Computed values

We ran DFT-PBEsol on the (103) facet of tetragonal Y2CaO2 (#139) and found that its work function is 2.94 eV. When MgHgSe2 (Pmn21) is calculated with r2SCAN+rVV10, the maximum directional lattice thermal conductivity at room temperature from the Boltzmann transport equation with r2SCAN is 1.06 W/m-K. When monoclinic GaLa2N3 (#15) is calculated with r2SCAN, without spin-orbit coupling, averaged at 300 K, over all directions, the average effective mass of holes is 1.16 mₑ. When monoclinic Hf5ScN3 (#12) is calculated with DFT-r2SCAN, the V/N is 15.4 Å3/atom. We ran r2SCAN+rVV10 on cubic ordered AlSb0.75As0.25 (#215) and found that its G is 35 GPa and its Young's modulus (Y) is 87 GPa. When monoclinic Ta2TeSe2 (#11) is calculated with r2SCAN+rVV10, the plasma frequency along the a axis is 1.16 eV, the unscreened plasma frequency along b is 2.28 eV, the c-axis plasma energy ħω_p is 1.21 eV and the highest Drude plasma frequency along any direction is 2.28 eV. We ran the Boltzmann equation for a metal (on r2SCAN's electron-phonon coupling, with PBEsol's spin-orbit correction) on orthorhombic HfSi2 (#70) (spin-orbit: if heavy) and found that its phonon-limited electrical resistivity at room temperature is 11.91 μΩ cm, its ρph(300 K) along the best-conducting direction (r2SCAN, SOC-corrected where applicable) is 10.66 μΩ cm, its ρ_max/ρ_min over directions (r2SCAN, SOC-corrected where applicable) is 1.20, its electron mean free path at room temperature is 11.6 nm, its electron Drude lifetime τD at room temperature from r2SCAN, with spin–orbit correction if any is 12.1 fs and its r2SCAN resistivity of a square wire of width 8 nm at room temperature, including any spin-orbit correction is 22.0 μΩ cm. Measurements on HfSi2 (Cmcm) find a resistivity of 62 μΩ cm (bulk cast sputtering target). When ilmenite TiCdO3 (#148) is calculated with r2SCANh, the ΔEf is -2.57 eV atom⁻¹. Measurements on it find a formation enthalpy of -1231 kJ/mol (298 K, Barin's thermochemical tables). We ran Boltzmann equation in r2SCAN on B2CS (I-42d) and found that its off-diagonal share of the lattice thermal conductivity at room temperature from r2SCAN Boltzmann transport is 0.30 %, its anisotropy factor κ_lat(max)/κ_lat(min) at room temperature from the BTE with the r2SCAN meta-GGA is 1.12, its r2SCAN BTE phonon thermal conductivity κph in the direction of poorest heat conduction at room temperature is 131.54 W/m-K, its r2SCAN BTE mode-averaged phonon linewidth normalized by frequency at room temperature is 0.15 % and its average lattice thermal conductivity at room temperature from the Boltzmann transport equation with r2SCAN is 136.67 W/m-K. When trigonal Bi4SiS7 (#164) is calculated with BSE on r2SCAN, the X-ray linear dichroism (XLD) at the sulfur K edge is 0.18 Mb and the E_CBM − E_peak for the first S K-edge XANES peak (BSE) is -0.9 eV. When Tb3As2S (Immm) is calculated with r2SCAN+rVV10, the G is 62 GPa and the Young's modulus (Y) is 151 GPa. We ran r2SCAN+rVV10 on the (211) surface of In3GaSb4 (P-43m) and found that its specific surface energy is 0.47 J/m^2. When the (101) facet of tetragonal USc2O6 (#136) is calculated with DFT-r2SCAN, the specific surface energy is 1.19 J/m^2. When Sc3TiPd4 (P4/mmm) is calculated with r2SCAN, from the optical spectrum, the plasma frequency of the conduction electrons is 4.29 eV. When the (10-11) facet of hexagonal LaPoF (#194) is calculated with DFT-r2SCAN, the specific surface energy is 0.53 J/m^2. We ran Boltzmann equation in PET-MAD, on a structure that the potential relaxed and DFT didn't on rhombohedral CuYSe2 (#166) (temperature: 300, grain: 20) and found that its proportion of lattice thermal conductivity due to interband phonon tunnelling at room temperature (Boltzmann transport, machine-learned interatomic potential) is 8.00 %, its fraction of the scattering of heat-carrying phonons arising from four-phonon (4ph) processes at room temperature in a Boltzmann transport calculation with a machine learning interatomic potential (MLIP) is 30.0 %, its Λ50 at room temperature (phonon BTE, MLIP) is 14.1 nm, its κL along a at room temperature (MLIP, BTE) is 1.93 W/m-K, its lattice thermal conductivity along the b axis at room temperature from the Boltzmann transport equation with a machine-learning potential is 1.93 W/m-K and its κph ∥ c (300 K, BTE, ML potential) is 2.13 W/m-K. When orthorhombic InGeAs (#44) is calculated with Boltzmann equation in r2SCAN+rVV10, the off-diagonal share of the lattice thermal conductivity at room temperature from r2SCAN Boltzmann transport is 0.43 % and the r2SCAN BTE mode-averaged phonon linewidth normalized by frequency at room temperature is 0.85 %. We ran r2SCAN+rVV10 on the (201) facet of orthorhombic GeH3Cl (#36) and found that its specific surface energy is 0.15 J/m^2. When orthorhombic P4Se3 (#62) is calculated with DFT-HSE06, the calculated band gap Eg is 2.43 eV. We ran DFT-r2SCAN on monoclinic Zr2Lu2O7 (#12) and found that its total magnetic moment per atom is 0.00 Bohr magnetons per atom. We ran DFT-r2SCAN on orthorhombic Cu2Sr3Si3 (#38) and found that its V/N is 25.9 Å3/atom. We ran DFT-r2SCAN on cubic ordered GaSb0.125P0.875 (#216) and found that its κph,a (300 K, r2SCAN BTE) is 37.01 W/m-K, its lattice contribution to the thermal conductivity along b at room temperature (Boltzmann transport, r2SCAN meta-GGA) is 37.01 W/m-K, its lattice contribution to the c-axis thermal conductivity at room temperature from Boltzmann transport theory at the r2SCAN level is 37.01 W/m-K, its cutoff MFP giving half of the total lattice thermal conductivity at room temperature by the BTE with the r2SCAN meta-GGA is 357.8 nm, its isotope-pure κph at room temperature, averaged over directions (BTE, r2SCAN) is 38.86 W/m-K and its 4ph scattering rate Γ_4ph normalised by the total rate for heat-carrying modes at room temperature (BTE with r2SCAN force constants) is 9.7 %. We ran a photodiode's simulation (drift-diffusion, with HSE06's gap and AMSET on r2SCAN's bands) on tetragonal GaCd2CuTe4 (#82) (wavelength: 470, thickness: 500, diameter: 20, bias: 1.2, gap: HSE06, bands: semilocal) and found that its quantum efficiency at a wavelength of 470 nm is 100 % and its saturation photocurrent density is 7346.4 A/cm². We ran DFT-HSE06 on monoclinic ordered Sr0.5Ca0.5O2 (#5) and found that its calculated smallest direct band-gap energy Eg,dir is 5.68 eV. We ran r2SCAN+rVV10 on chalcopyrite CdSiP2 and found that its maximum directional lattice thermal conductivity at room temperature from the Boltzmann transport equation with r2SCAN is 13.22 W/m-K and its increase in lattice thermal conductivity on isotopic purification at room temperature (dispersion-corrected r2SCAN) is 2.9 %. When orthorhombic Y2SrS4 (#62) is calculated with DFT-r2SCAN, the mass per unit volume is 3.79 g/cm3, the decomposition energy (negative if stable) is -37 meV atom⁻¹ and the cohesive energy Ec is 5.58 eV atom⁻¹. In experiments on Y2SrS4 (Pnma), the density is 3.82 g/cm³ (orthorhombic, X-ray density). We ran r2SCAN+U on triclinic Mo2Cu3O9 (#2) and found that its ΔEf is -1.45 eV atom⁻¹. We ran DFT-r2SCAN on Fe3Ni6Zn (P21/m) and found that its calculated band gap Eg is 0.00 eV. We ran G0W0@r2SCAN on CaCuSn (P63/mmc) and found that its τe at 2 eV (G₀W₀) is 7.2 fs, its electron λ_inel (2 eV, G₀W₀) is 4.2 nm, its electron λ_inel (5 eV, G₀W₀) is 0.9 nm, its G0W0 hole lifetime at 2 eV is 4.5 fs and its inelastic scattering length of holes at 2 eV in the G0W0 approximation is 2.1 nm. When Bi2PdO4 (P4/ncc) is calculated with DFT-r2SCAN, the maximum directional lattice thermal conductivity at room temperature from the Boltzmann transport equation with r2SCAN is 5.66 W/m-K. When monoclinic CoEr2Ge2 (#12) is calculated with DFT-r2SCAN, the ΔEf is -0.78 eV atom⁻¹. When X1-La2SiO5 is calculated with PBE0, the total magnetic moment per atom is 0.00 Bohr magnetons per atom.